First-principles data

ordered Sn0.25Ge0.125Si0.625 (#6), substitutional In impurity at the Ge site, 1 in 4; PBE; a-axis length 5.840 Å; unit-cell edge length b 4.107 Å; unit-cell edge length c 8.224 Å; mean dopant-site bond length (CN = 4) 2.628 Å; ΔV/V (per-atom volumes) 1.323 %
ordered Mg0.5Zn0.5S0.5Se0.5 (#156); PBE; a-axis length 4.033 Å; unit-cell edge length c 6.642 Å; D_calc 3.562 g cm⁻³; average nearest-neighbor distance 2.454 Å; minimum interatomic distance 2.434 Å
HfO2 (P42/nmc), Y substituting for Hf, under +0.75% of biaxial strain in the (001) plane, 1 in 8; PBE; a-axis length 3.616 Å; unit-cell edge length c 5.247 Å; mean dopant-site bond length (CN = 4) 2.281 Å; ΔV/V (per-atom volumes) 0.630 %
AlGa2P2Sb (#156), substitutional N impurity at the P site (next to 1 Al and 3 Ga), 1 in 8; PBEsol; a-axis length 3.949 Å; unit-cell edge length c 9.725 Å; mean dopant-site bond length (CN = 4) 2.067 Å; ΔV/V (per-atom volumes) -4.309 %
PdTe, (11-20) film, about 10 Å thick; PBE; a-axis length 5.732 Å; unit-cell edge length b 7.298 Å; average nearest-neighbor distance 2.736 Å; vertical distance between the top and bottom atoms 8.452 Å
ScSbSe2Te (#160); PBE+D3(BJ); a-axis length 3.984 Å; unit-cell edge length c 28.62 Å; D_calc 5.728 g cm⁻³; average nearest-neighbor distance 2.791 Å; average spacing between neighboring layers 9.540 Å
Ti2CN (#59), substitutional Pb impurity at the Ti site (next to 2 C and 4 N), 12.5% Pb; r2SCAN; a-axis length 3.092 Å; unit-cell edge length b 4.359 Å; unit-cell edge length c 6.269 Å; mean dopant-site bond length (CN = 6) 2.308 Å; ΔV/V (per-atom volumes) 7.862 %
Ba2HfS4 (I4/mmm), La substituting for Ba, 10% La; PBE; a-axis length 4.965 Å; unit-cell edge length c 15.66 Å; mean dopant-site bond length (CN = 9) 3.192 Å; ΔV/V (per-atom volumes) -1.294 %
GaS (#160); PBE+D3(BJ); a-axis length 3.588 Å; unit-cell edge length c 23.02 Å; D_calc 3.951 g cm⁻³; average nearest-neighbor distance 2.340 Å; average spacing between neighboring layers 7.673 Å; vs lab value: a = 3.601, c = 23.38 Å (3-layer polytype, powder, X-ray diffraction); GaS (hexagonal (lamellar), P63/mmc): density 3.86 g/cm³
CrKP2S7 (#5), substitutional As impurity at the S site (site 4 of 4), 7.14% As; PBE; a-axis length 8.679 Å; unit-cell edge length b 9.792 Å; unit-cell edge length c 6.613 Å; mean distance between the dopant and the closest atom 2.289 Å; ΔV/V (per-atom volumes) 0.601 %
ordered InTe0.25Se0.25S0.5 (#156); PBE+D3(BJ); a-axis length 4.037 Å; unit-cell edge length c 16.53 Å
GeS2, two-dimensional (2D) nanosheet; PBE; a-axis length 3.511 Å; vertical distance between the top and bottom atoms 2.857 Å